bismuthinite (Bi2S3) (Pnma) by SCAN+rVV10 → theoretical band gap 1.50 eV [experiment: band gap 1.25 eV (orthorhombic)]
Fe2Te (C2/m) by DFT-HSE06 → theoretical band gap 0.00 eV
Na2ScCrSe4 (P2/m), spins parallel by DFT-PBEsol → theoretical band gap 0.57 eV
P (R-3m), started as C2/m by HSE12s → theoretical band gap 0.00 eV [experiment: P (black phosphorus (orthorhombic), Cmce): band gap 0.33 eV (4.4 K, scanning tunneling spectroscopy)]
orthorhombic B₄NP₂As (Pmm2, no. 25), at 1 GPa by HSEsol → theoretical band gap 0.00 eV
tetragonal ZnSr₄O₅ (I4, no. 79), constrained to the Ca₄ZnO₅ lattice by DFT-HSE06 → theoretical band gap 4.78 eV
orthorhombic CdCu₂SiS₂Se₂ (Fmm2, no. 42) by r²SCAN0 → theoretical band gap 2.84 eV
rhombohedral cobalt(III) chloride (CoCl₃) (R3̄, no. 148) by DFT-HSE06 → theoretical band gap 3.38 eV
monoclinic CrNbMo₂W₂C₆ (Cm, no. 8), -1.2% biaxial strain parallel to (001) by DFT-HSE06 → theoretical band gap 0.00 eV
monoclinic ReRh₃As₄ (Pm, no. 6) by HSEsol → theoretical band gap 0.00 eV
GeS2 (Fd-3m) by evGW0@PBEsol → theoretical band gap 1.11 eV [experiment: GeS2 (amorphous): optical gap 3.2 eV (298 K, approximate)]
SnGe5C2 (Pmm2) by DFT-HSE06 → theoretical band gap 0.00 eV
Au6In5Bi (R32), +4.5% uniaxial strain along [1-100], other dimensions held by HSE12 → theoretical band gap 0.00 eV
tetragonal VRb₂Br₅ (I4mm, no. 107), ε_[001] = -2.4%, uniaxial by DFT-PBEsol → theoretical band gap 0.00 eV
trigonal magnesium hexafluorostannate (MgSnF₆) (P312, no. 149) by MGGAC → theoretical band gap 6.55 eV
rhombohedral CuPS₂ (R3m, no. 160), constrained to the CuAsS₂ lattice by DFT-PBEsol → theoretical band gap 0.18 eV
tetragonal AlScPAs (I4₁md, no. 109) by DFT-HSE06 → theoretical band gap 0.00 eV
N-niobium pentoxide, +3% biaxial strain parallel to (100) by DFT-r2SCAN → theoretical band gap 1.85 eV [experiment: unstrained Nb2O5 (phase not stated): band gap 3.48 eV]
pyrochlore lanthanum stannate by PBE0 → theoretical band gap 5.16 eV [experiment: optical gap 3.93 eV (cubic, hydrothermal powder, 13 nm crystallites, from absorption edge, UV-vis diffuse reflectance)]
tetragonal C₂ZnN₂ (I4̄2d, no. 122), at 8 GPa by TASK → theoretical band gap 5.43 eV
tetragonal ZrHfSr₃O₇ (I4mm, no. 107) by DFT-HSE06 → theoretical band gap 4.84 eV
tetragonal CClAs (I4mm, no. 107), at 1.5 GPa by rVV10 → theoretical band gap 2.00 eV
SrPb2SnTe3S (Pm), -2% uniaxial strain along [100] by B3LYP → theoretical band gap 1.49 eV
Sc5MnPd4 (P4/mmm), spins ferromagnetic by DFT-r2SCAN → theoretical band gap 0.00 eV